Crystal & Symmetry & Theory & Remark & Result & measured \\
\hline
willemite-II Si$_3$N$_4$ & - & DFT-PBE & without LO-TO splitting & highest phonon wavenumber at q = 0 (without LO–TO splitting) 906 cm⁻¹ & Si3N4 (P63/m): highest zone-centre phonon = 1047 cm⁻¹ (Raman) \\
NbN & Fm-3m & DFT-PBEsol & - & volume per atom 10.6 Å³/atom & volume = 10.47 Å³/atom (diffraction) \\